DFT results

Q: What does PET-OMat-S (machine-learned potential) give for silicon ditelluride (SiTe2) [I-42d] (+1.6% uniaxial strain along [001])?
A: The average volume per atom is 35.9 Å³/atom.

Q: What does DFT (PBEsol) give for HZO (HfZrO4) [I-4m2]?
A: The average volume per atom is 14.0 Å³/atom.

Q: What does PET-OMat-S (machine-learned potential) give for KRbLaYTe4 [P2/m] (-0.8% biaxial strain in the (001) plane)?
A: The average volume per atom is 38.7 Å³/atom.

Task: estimate the HSE06 hybrid DFT result for fluorite-type PtIn2 (+1.5% uniaxial strain along [110]).
Answer: average volume per atom 22.0 Å³/atom
Experiment gives unstrained PtIn2 (Fm-3m) a volume of 21.48 Å³/atom (diffraction).